Calculated properties

When PbFBr (#63) (initial structure: P21/m) is calculated with HSE06 hybrid DFT (remark: doubtful: it includes the strain energy of another functional's geometry), the energy per atom referenced to the Cmcm structure is 0.04 meV/atom.

We ran r2SCAN meta-GGA on TaAu8 (I4/mmm) and found that its cell parameter a is 10.58 Å, its cell length c is 2.861 Å, its mass density is 18.21 g/cc and its average nearest-neighbor distance ⟨d_NN⟩ is 2.849 Å.

We ran r²SCAN-L on Zr6GeSb2 (#190) and found that its density of states N(E) averaged over approximately E_F ± 0.4 eV is 0.597 states/eV per atom.

We ran SevenNet-0 (machine-learned potential) on PdPt2Al (#123) and found that its atomic volume is 15 Å3/atom.

When Zn3STe2 (#156) is calculated with r2SCAN meta-GGA, the calculated band-gap energy is 0.8 eV.

We ran DFT-LDA on K2Mg2SbBi (#99) and found that its incompressibility is 27 GPa.

When AgMnTiTe4 (Imma) is calculated with HISS, the calculated band-gap energy is 0.0 eV.

When Zn3Ga2Se6 (R3) (-1% biaxial strain in the (10-10) plane) is calculated with r2SCAN meta-GGA, the effective mass of electrons is 0.18 m₀.

When Mg3Be4STe6 (#160) is calculated with DFT (PBEsol), the formation enthalpy is -0.6 eV/atom.

We ran r2SCAN meta-GGA on Sc3IrZn2 (I4/mmm) and found that its atomic volume is 18 Å3/atom.

We ran OFR2 on ScB3N4 (#215) (P-43m ordering) and found that its optical absorption threshold at 10 per micron is 3.729 eV, its optical reflectivity at a wavelength of 589 nm is 20.49 %, its index of refraction at 589 nm is 2.654, its extinction coefficient k at 589 nm is 0.000, its index of refraction at 193 nm is 2.466 and its extinction coefficient k at 193 nm is 1.038.

When Cu2TiSeTe2 (#36) is calculated with DFT (PBEsol), the formation enthalpy is -0.4 eV/atom.

We ran HSE06 hybrid DFT on Al5Cd (#51) (constrained to the Al5Zn lattice) (remark: doubtful: the k-mesh, or the interpolation on it, may be too coarse) and found that its density of states N(E) averaged over approximately E_F ± 0.4 eV is 0.303 states/eV per atom.

We ran r²SCAN+D4 on Cs3Ag2Cl3IBr (#119) (remark: doubtful: it includes the strain energy of another functional's geometry) and found that its formation enthalpy is -1.5 eV/atom.

When Ba2CoAgN (#123) is calculated with r2SCAN meta-GGA, the C33 is 230.1 GPa, the C44 is 19.26 GPa, the ν_H is 0.286, the aggregate compressional wave velocity V_P is 3.977 km/s, the shear sound speed (polycrystalline) is 2.177 km/s and the Debye temperature from elastic constants is 251.5 K.

When LaTaO4 (Cmc21) is measured, the volume is 13.70 Å³/atom (diffraction). When orthorhombic LaTaO4 is calculated with MACE-MPA-0 (machine-learned potential), the atomic volume is 14 Å3/atom.

When unstrained Ga2SeTe2 (defect zincblende, vacancies without long-range order, F-43m) is measured, the band gap is 1.27 eV (optical transmission and reflectance). When Ga2SeTe2 (#166) (constrained to the Sb2SeTe2 lattice) is calculated with HSE06 hybrid DFT, the calculated band-gap energy is 0.0 eV.

When Sr3Mg4Y (#123) is calculated with DFT (PBEsol), the cell parameter a is 3.989 Å, the cell length c is 16.46 Å, the mass density is 2.847 g/cc and the average nearest-neighbor distance ⟨d_NN⟩ is 3.457 Å.

When Mn6Fe3Co2Ni (#8) (Cm configuration, 33% heteroatomic pairs) is calculated with HSE06 hybrid DFT, the calculated band-gap energy is 0.0 eV.

We ran DFT (PBEsol) on Rb2TeSeS4 (P1) (+2.4% uniaxial strain along [001]) and found that its atomic volume is 31 Å3/atom.

We ran DFT (PBEsol) on 2H-BaNiO3 (+2% biaxial (0001) strain at constant perpendicular cell length) and found that its effective mass of electrons is 1.41 m₀.

We ran optB88-vdW on CrCo2Se4 (#12) and found that its calculated band-gap energy is 0.0 eV.

We ran HSE06 hybrid DFT on AgAl3As2Se2 (#115) and found that its calculated band-gap energy is 2.1 eV.

When VCo6Ge6 (#191) is calculated with r2SCAN meta-GGA, the density of states N(E) averaged over approximately E_F ± 0.4 eV is 0.664 states/eV per atom, the electron spin polarization in an energy window around E_F is -41.78 % and the maximum spin magnetic moment on a single atom is 2.176 μB.